Calculated properties

At the optPBE-vdW level, AlGeO<sub>3</sub> (P-31m) (P = 5 GPa) shows a cell volume per atom of 11.6 Å³/atom.

According to r2SCAN+rVV10, LaPbS<sub>2</sub>Cl (P2<sub>1</sub>/m) has a conduction-band effective mass of 0.55 m_e.

According to GAM, ZrAl<sub>7</sub> (Fm-3m) has a calculated energy band gap of 0.00 eV.

At the rVV10 level, TiPH (F-43m) shows a ΔE<sub>f</sub> of -0.14 eV atom⁻¹.

At the HSE12 level, MgScAu<sub>2</sub> (Fm-3m) shows a calculated energy band gap of 0.00 eV.

At the HSE06 level, wurtzite CdTe (P63mc) (+4.5% shear strain between [11-20] and [1-100]) (remark: without LO-TO splitting) shows a maximum zone-center phonon frequency (no LO-TO splitting) of 142 cm-1. Experiment gives unstrained CdTe (F-43m) a highest zone-centre phonon of 141 cm⁻¹ (Raman scattering).

According to LDA, MgHfAuZn (F-43m) (remark: without LO-TO splitting) has a maximum zone-center phonon frequency (no LO-TO splitting) of 279 cm-1.

According to LDA, Na<sub>6</sub>O<sub>2</sub>S (P-31m) has a ΔE<sub>f</sub> of -1.28 eV atom⁻¹.

At the PBEsol level, Cu<sub>2</sub>GaAlSe<sub>3</sub>S (P1) shows a conduction-band effective mass of 0.10 m_e.

According to r2SCAN, Ca<sub>2</sub>Sn<sub>2</sub>AsP (P4mm) has a D(E) averaged from about 0.2 eV below to about 0.2 eV above E<sub>F</sub> of 0.227 states/eV per atom, a Drude ħω_p (rms average over x, y and z) of 4.380 eV, an in-plane Drude plasma frequency of 5.205 eV, an intraband plasma frequency ω<sub>p</sub> (E ∥ c) of 1.836 eV, an orientation-averaged ρλ product of 25.54 10⁻¹⁶ Ω m² and a ρ<sub>0λ</sub> within the basal plane of 18.92 10⁻¹⁶ Ω m².

According to r2SCAN+D3(BJ), H<sub>2</sub>InIBr<sub>4</sub> (P1) has a cell volume per atom of 30.5 Å³/atom.

At the r2SCAN level, AgPb2Br5 (C2/c) (at 1.5 GPa) shows a lattice parameter a of 16.50 Å, a unit-cell edge length b of 6.994 Å, a unit-cell edge length c of 7.959 Å, a D<sub>calc</sub> of 6.706 g cm⁻³, a mean nearest-neighbour distance of 2.882 Å and a shortest center-to-vertex distance in the Pb coordination polyhedron of 2.953 Å. As measured, AgPb2Br5 (C2/c) has a = 16.697, b = 7.053, c = 7.982 Å (crystal structure determination, on the paper's own axes).

According to HSE06, wurtzite magnesium telluride has a cell volume per atom of 33.7 Å³/atom. In experiments on it, the volume is 32.42 Å³/atom (diffraction).

At the r2SCAN level, Mg<sub>2</sub>CdHgS<sub>2</sub>Se<sub>2</sub> (Pmm2) (+3% (010) biaxial strain) shows a first-shell Mg bond distance (max.) of 2.584 Å and a strain along the (010) plane normal of -2.642 %.

According to PBEsol, Th<sub>4</sub>N<sub>4</sub>I<sub>3</sub>Br (I4mm) has a m<sub>h</sub>* (harmonic average over directions) of 1.020 m_e, a Voigt–Reuss–Hill shear modulus of 23.01 GPa, a VRH Young's modulus of 54.17 GPa, an elastic modulus C<sub>11</sub> of 152.6 GPa and an elastic modulus C<sub>12</sub> of 21.06 GPa.

At the rVV10 level, BiIn<sub>2</sub>SbTe<sub>6</sub> (Cm) (remark: without LO-TO splitting) shows a maximum zone-center phonon frequency (no LO-TO splitting) of 148 cm-1.

According to PET-OMat-S (machine-learned potential), LiPd<sub>2</sub>Sn (Fm-3m) has a lowest zone-center optical phonon frequency (negative if imaginary) of 106.9 cm-1.

At the HSE06 level, Zn<sub>5</sub>S<sub>4</sub>Se (R3m) shows a cell volume per atom of 20.6 Å³/atom.

At the r2SCAN level, Ru<sub>2</sub>W<sub>2</sub>CN (I-4m2) shows a D(E) averaged from about 0.2 eV below to about 0.2 eV above E<sub>F</sub> of 0.851 states/eV per atom, a Drude ħω_p (rms average over x, y and z) of 4.588 eV, an in-plane Drude plasma frequency of 4.914 eV, an intraband plasma frequency ω<sub>p</sub> (E ∥ c) of 3.854 eV, an orientation-averaged ρλ product of 8.238 10⁻¹⁶ Ω m² and a ρ<sub>0λ</sub> within the basal plane of 7.240 10⁻¹⁶ Ω m².

According to r2SCAN, NaCdAs (P-6m2) has a D<sub>calc</sub> of 4.408 g cm⁻³, a mean nearest-neighbour distance of 2.867 Å, a lattice parameter a of 4.459 Å, a unit-cell edge length c of 4.600 Å and a Cd-site bond length averaged over the 3 nearest neighbours of 2.575 Å.

At the PBEsol level, CaMg<sub>5</sub>P<sub>4</sub> (P-3m1) shows a ΔE<sub>f</sub> of -0.81 eV atom⁻¹.

According to PBEsol, YZnSn<sub>2</sub> (P4/nmm) ((001) plane strained biaxially by +1%, remaining dimensions unchanged) has a D(E) averaged from about 0.2 eV below to about 0.2 eV above E<sub>F</sub> of 0.419 states/eV per atom, a strain energy E<sub>s</sub> of 2.315 meV atom⁻¹ and an average in-plane normal stress (+ tensile, − compressive) of 1.649 GPa.

At the PBEsol level, ordered Ti$_{0.5}$Hf$_{0.5}$Ga$_3$ (P4/mmm, No. 123) (in the unit cell of ScHfGa$_6$) shows a room-temperature resistivity of 21.3 μΩ cm.

At the PBEsol level, SnPb<sub>3</sub>CGe<sub>3</sub> (P3m1) shows a cell volume per atom of 27.2 Å³/atom.

At the r2SCAN level, In<sub>2</sub>P<sub>2</sub>S<sub>2</sub>TeSe<sub>5</sub> (P1) shows an orientationally averaged electronic relative permittivity ε<sub>r</sub>,∞ of 6.329 and a direction-averaged n(0) of 2.516.

At the PET-OMAD-S (machine-learned potential) level, CaZrPt2Al (I-4m2) shows an incompressibility of 109 GPa.

According to WC, ScMo5 (C2/m) (+0.75% biaxial strain in the (001) plane) has a cell volume per atom of 16.2 Å³/atom.

At the PBEsol level, MgSc<sub>2</sub>O (R-3m) shows a D(E) averaged from about 0.2 eV below to about 0.2 eV above E<sub>F</sub> of 0.602 states/eV per atom, a mean carrier speed at the Fermi energy of 2.594 10⁵ m/s, a Voigt–Reuss–Hill shear modulus of 42.28 GPa, a VRH Young's modulus of 107.9 GPa, an elastic modulus C<sub>11</sub> of 179.8 GPa and an elastic modulus C<sub>12</sub> of 33.48 GPa.

At the r2SCAN level, Ga2Al3N5 (R3m) shows a m<sub>h</sub>* (harmonic average over directions) of 0.590 m_e.

According to PBEsol, Rb2GeF4Br2 (I4/mmm) has a m<sub>h</sub>* (harmonic average over directions) of 3.405 m_e, a Voigt–Reuss–Hill shear modulus of 4.90 GPa, a VRH Young's modulus of 13.27 GPa, an elastic modulus C<sub>11</sub> of 29.59 GPa and an elastic modulus C<sub>12</sub> of 8.12 GPa.

According to HSE06, K<sub>3</sub>LuBrCl<sub>5</sub> (P1) has a conduction-band effective mass of 0.44 m_e.

According to PBEsol, Sc<sub>2</sub>InAlN<sub>4</sub> (Cmmm) has a ΔE<sub>f</sub> of -1.24 eV atom⁻¹.